DFT results

[r2SCAN] hexagonal HoGaO3 (P63cm): mean atomic volume = 12.1 Å³ per atom
[r2SCAN] Pb3GeO5 (P21): mean atomic volume = 17.2 Å³ per atom [expt.: volume 16.69 Å³/atom (diffraction)]
[r2SCAN] Rh2Te3 (R-3): mean atomic volume = 23.4 Å³ per atom
[r2SCAN] KCd2 (P63/mmc): mean atomic volume = 29.1 Å³ per atom